DFT results

PBE run on SrPbZr2O6 (space group Pmm2), at 2.5 GPa finished: volume per atom = 14.5 Å³/atom
r2SCAN run on Zr2TiGeO8 (space group #8), +1% biaxial strain in the (100) plane finished: calculated VBM–CBM gap = 3.56 eV
rev-vdW-DF2 run on ScB7N8 (space group Amm2) finished: crystallographic density D_x = 2.523 g cm⁻³, mean distance to the closest neighbouring atom = 1.481 angstrom, lattice constant a = 2.576 angstrom, b = 12.68 angstrom, lattice parameter c = 9.379 angstrom, average Sc-site bond length (3 nearest neighbors) = 1.877 angstrom
GW (G0W0 from PBE) run on delta-HAlO2 (space group #31), at 5 GPa finished: calculated VBM–CBM gap = 8.75 eV
r2SCAN run on Tl3BiSe3 (space group R3m) finished: volume per atom = 31.9 Å³/atom
GFN1-xTB (tight binding) run on PbSi4C5 (space group R3m) finished: m_e* = 0.72 mₑ
PBEsol run on InGaO3 II, +1.5% uniaxial strain along [0001], other dimensions held finished: energy relative to the unstrained structure = 1.953 meV/atom, σ_uniaxial (tensile > 0) = 4.009 GPa
MACE-MPA-0 (machine-learned potential) run on ordered AlP0.6As0.4 (space group #160), +1% uniaxial strain along [0001] finished: energy relative to the unstrained structure = 0.946 meV/atom, σ_uniaxial (tensile > 0) = 1.398 GPa
PBE+U run on NiIn2F8 (space group #14) finished: lattice constant a = 5.944 angstrom, b = 4.464 angstrom, lattice parameter c = 12.00 angstrom, lattice angle β of the conventional cell = 109.0 degrees
PBE run on AgCu2Pb (space group F-43m) finished: ΔH_f = 0.28 eV/atom
PET-OMat-S (machine-learned potential) run on FePb2TaO6 (space group #12) (remark: without LO-TO splitting) finished: highest optical phonon frequency at Γ = 741 cm⁻¹
r2SCAN run on merenskyite (PdTe2), at 6 GPa finished: DOS near E_F (about ±0.2 eV) = 0.439 states/eV per atom, mean Fermi speed = 7.346 10⁵ m/s, temperature of fusion (T_fus) = 1176 K [expt.: PdTe2 (CdI2 type, P-3m1) at ambient pressure: melting point = 740 °C]
PBE run on MnPd3Ge2 (space group Pnma) finished: volume per atom = 15.2 Å³/atom
PET-OMAD-S (machine-learned potential) run on Ta (space group Im-3m), at 5 GPa finished: volume per atom = 17.2 Å³/atom [expt.: Ta (Im-3m) at ambient pressure: volume = 18.06 Å³/atom (diffraction)]
WC run on VNb5N6 (space group #187), -1% biaxial strain in the (11-20) plane finished: DOS near E_F (about ±0.4 eV) = 0.277 states/eV per atom
PBEsol run on α-Al2O3 (space group R-3c), at 10 GPa finished: total (electronic + ionic) dielectric constant = 9.4 [expt.: Al2O3 (R-3c) at ambient pressure: static permittivity = 9.4 (96% alumina ceramic)]
PBEsol run on Cs2KSbI6 (space group #225) finished: hole effective mass (harmonic mean over directions) = 3.285 mₑ
PBE run on Ni7Ge2Si2 (space group #156) (remark: doubtful: it includes the strain energy of another functional's geometry) finished: ΔH_f = -0.30 eV/atom
PET-OMat-S (machine-learned potential) run on InGaZnO4 (space group #160) finished: lowest optical phonon frequency at Γ (imaginary shown as negative) = 85.97 cm⁻¹
PET-OMat-S (machine-learned potential) run on KScTi2O6 (space group P4/mmm) finished: Hill shear modulus = 66.65 GPa, Young's modulus (Voigt–Reuss–Hill average) = 177.3 GPa, elastic constant C11 = 269.9 GPa, elastic constant C12 = 125.8 GPa, elastic constant C13 = 102.5 GPa, elastic constant C33 = 372.5 GPa
HSEsol run on Mn2Sb2Te5 (space group #164), +1.5% shear strain between [1-100] and [0001] finished: maximum atom-resolved spin moment = 4.485 Bohr magnetons
PBEsol run on Fe2Pd (space group #164) finished: ΔH_f = 0.11 eV/atom
rev-vdW-DF2 run on 6H-SiC (space group P63mc), started as P63mc finished: volume per atom = 10.4 Å³/atom [expt.: volume = 10.36 Å³/atom (6-layer polytype, diffraction)]
PET-OMat-S+D3(BJ) (machine-learned potential) run on CsLiH4SO5 (space group #8), +1.5% biaxial strain in the (001) plane finished: volume per atom = 12.7 Å³/atom [expt.: unstrained CsLiH4SO5 (Cm): volume = 12.84 Å³/atom (diffraction)]
PBE run on EuGa4 (space group #139) finished: calculated VBM–CBM gap = 0.00 eV
PBE run on NaBiSe2 (space group #160) (remark: doubtful: it includes the strain energy of another functional's geometry) finished: ΔH_f = -0.58 eV/atom
GFN1-xTB (tight binding) run on GaAl6P7 (space group R3m), +3% uniaxial strain along [1-100] finished: volume per atom = 21.9 Å³/atom
PBEsol run on ordered GaSb0.25As0.75 (space group #215), -3% uniaxial strain along [110] finished: volume per atom = 23.7 Å³/atom
PBEsol run on CaPd2Si2 (space group #139) finished: crystallographic density D_x = 6.014 g cm⁻³, mean distance to the closest neighbouring atom = 2.563 angstrom, lattice constant a = 4.164 angstrom, lattice parameter c = 9.846 angstrom, average Pd-site bond length (4 nearest neighbors) = 2.439 angstrom [expt.: a = 4.22, c = 9.77 Å]
PBE+D3(BJ) run on HfSnSe4 (space group #10) finished: DOS near E_F (about ±0.2 eV) = 0.224 states/eV per atom
AM05 run on auricupride (AuCu3), +1% uniaxial strain along [001] finished: lowest optical phonon frequency at Γ (imaginary shown as negative) = 129.8 cm⁻¹
r2SCAN run on Ag (space group Fm-3m) finished: elastic constant C44 = 45.23 GPa, Hill-averaged Poisson ratio = 0.369, v_L (polycrystal) = 3.712 km/s, polycrystalline transverse sound velocity = 1.689 km/s, Debye temperature (elastic) = 219.2 K [expt.: C44 = 46.1 GPa (A1, single crystal, 298 K, adiabatic), Poisson's ratio = 0.367 (isotropic), longitudinal speed of sound = 3.65 km/s (isotropic), transverse speed of sound = 1590 m/s (from measured elastic properties), Debye temperature = 215 K (fcc)]